r2SCAN meta-GGA predicts that CsCl-type NiAl has a ΔHf of -0.68 eV/atom. Experimentally, it has a formation enthalpy of -120 kJ/mol (give or take 0.041, by oxide melt solution calorimetry).
r2SCAN+rVV10 gives CuSi2N3 (Cmc21) a ΔHf of -0.92 eV/atom.